PBEsol+DMFT gives LaIrNi2(11-20) (space group #160) (6.3 Å thick layer) a largest screened d-shell local moment in the paramagnetic phase of 0.309 μB, a max. d-shell μ_inst of 1.052 μB and a quasiparticle mass enhancement of 1.609.
MACE-MPA-0 (machine-learned potential) predicts that the (110) surface of Mg4La2NiAu (space group Amm2) (9.7 Å film) has a surface energy γ of 1.00 J/m^2.
r2SCAN+rVV10 gives BaCaTi2O6 (space group #99) a calculated energy band gap of 2.26 eV.
LDA predicts that Pt4Ni(110) (space group #87) (12.9 Å thick layer) has a density of states within about 0.2 eV of the Fermi energy of 1.925 states/eV per atom, a spin polarisation near the Fermi level of -17.41 % and a largest local magnetic moment (spin contribution) of 0.650 μB.
LDA predicts that W substituting for Ti (site 1 of 4) in Ti8CN4 (space group P-4m2) (1 in 16) (remark: doubtful: it includes the strain energy of another functional's geometry) has a substitution energy of 1.66 eV.
Experiment gives FeO (Fm-3m) a volume of 10.12 Å³/atom (298 K, diffraction). mBEEF predicts that rock-salt iron(II) oxide has a volume per atom of 9.8 Å3/atom.
HSE03 predicts that WAl(111) (space group #227) (10.8 Å thick layer) has a workfunction of 4.67 eV.
r²SCAN predicts that As replacing Pb (As_Pb) (5-fold site) in Cs3NaPb4 (space group #11) (1-in-16 replacement) has an a of 7.385 angstrom, a lattice constant b of 10.96 angstrom, a c of 9.521 angstrom, a mean distance between the dopant and its 5 nearest neighbours of 3.171 angstrom and a ΔV_atom/V_atom of -2.188 %.
r²SCAN gives IrAgBi2O8 (space group #10) an a of 4.753 angstrom, a lattice constant b of 6.964 angstrom and a c of 4.788 angstrom.
r²SCAN gives Pd replacing Cu (Pd_Cu) in Co4NiCu (space group #174) (1-in-6 replacement) (remark: doubtful) a net spin magnetisation per cell of 48.21 μB.
r2SCAN+D3(BJ) gives a sheet of Nb2TiSe6 (space group C2/m) (2 layers) an energy of cleavage of 0.49 J/m^2.
HSE gives neutral O at an interstitial site (O_i) in Ga3Al2B3P8 (space group #16) (32-atom supercell, referenced to the pure elements) (remark: doubtful: it includes the strain energy of another functional's geometry) an energy of formation of -1.95 eV.
HSE predicts that Te substituting for Se in LiCuGa2Se4 (space group I-42m) (12.5% Te) has an a of 5.607 angstrom, a c of 11.81 angstrom and a mean distance between the dopant and its 4 nearest neighbours of 2.607 angstrom.
GGA-PBEsol gives the (110) surface of Nb5IrRh4 (space group P4/mmm) (8.0 Å film) a surface energy γ of 2.84 J/m^2.
r2SCAN+D3(BJ) gives Ti3CuZn2(110) (space group #123) (5.9 Å thick layer) a workfunction of 3.91 eV.
GGA-PBEsol predicts that Mn2FeGe (space group #216) (remark: doubtful) has an a of 5.633 angstrom, a density of 8.860 g cm⁻³, a mean nearest-neighbor separation of 2.439 angstrom and a shortest interatomic distance of 2.439 angstrom.
r2SCAN+D4 gives Cs3RbBr4F4 (space group #38) a m_e* of 1.57 m_0.
r²SCAN gives CrPtNi3(010) (space group #12) (3.6 Å thick layer) a calculated energy band gap of 0.00 eV.
GGA-PBEsol predicts that LaPdCd(10-10) (space group #189) (13.2 Å thick layer) has a calculated energy band gap of 0.00 eV.
GGA-PBEsol gives NaLiMn2Cl6 (space group R3) a net magnetization of 1.00 μB per atom.
rVV10 gives P substituting for Se in Ta3WS6Se2 (space group Imm2) (1 in 4) a density of states within about 0.4 eV of the Fermi energy of 0.532 states/eV per atom.
LDA gives a substitutional P impurity (P_Se) in selenium (space group #221) (1-in-32 replacement) a density of states within about 0.4 eV of the Fermi energy of 0.513 states/eV per atom.
rVV10 gives a two-dimensional (2D) nanosheet of HfZrSe3Te (space group #12) (1L) (remark: doubtful: the gap is so narrow that the bands may be crossed or inverted) a calculated energy band gap of 0.11 eV.
Experimentally, NiWO4 (P2/c) has a volume of 10.65 Å³/atom (diffraction). MACE-MPA-0 (machine-learned potential) predicts that wolframite nickel tungstate (remark: not the ground state) has a volume per atom of 11.3 Å3/atom.
SevenNet-0 (machine-learned potential) predicts that BaCa3O4 (space group #221) (remark: doubtful: the cell and its end members may not have kept one structure) has an energy relative to the composition-weighted average of BaO and CaO in their Fm-3m forms of 186.4 meV per atom.
When PbGeO3 (Pm-3m) is measured, the bulk modulus is 196 GPa (powder, Birch-Murnaghan fit to diamond-anvil-cell P-V data). vdW-DF3-opt2 gives lead metagermanate (space group #221) a B_0 of 169 GPa.
GGA-PBEsol gives a neutral Te vacancy in a sheet of Ga2TeSe (32-atom cell, from the pure elements) an energy of formation of 2.14 eV.
mBEEF gives S replacing Se (S_Se) in a sheet of SbSeCl (1-in-10 replacement) (remark: doubtful: it includes the strain energy of another functional's geometry) a substitution energy of -0.07 eV.
HISS predicts that VW(111) (space group #227) (14.1 Å thick layer) has a workfunction of 3.90 eV.
r2SCAN+rVV10 predicts that W substituting for Ta in ScGe2TaO8 (space group I-4) (1 in 4) has a net spin magnetisation per cell of 1 μB and a largest local magnetic moment (spin contribution) of 0.590 μB.
SevenNet-0 (machine-learned potential) gives ZrCoC (space group P-62m) a heat of formation of -0.30 eV per atom.
PET-OMAD-S+D3(BJ) (machine-learned potential) predicts that Zn replacing In (Zn_In) (site 1 of 4) in In4Ga4Se7Te (space group #1) (1-in-8 replacement) has a substitution energy of 0.37 eV.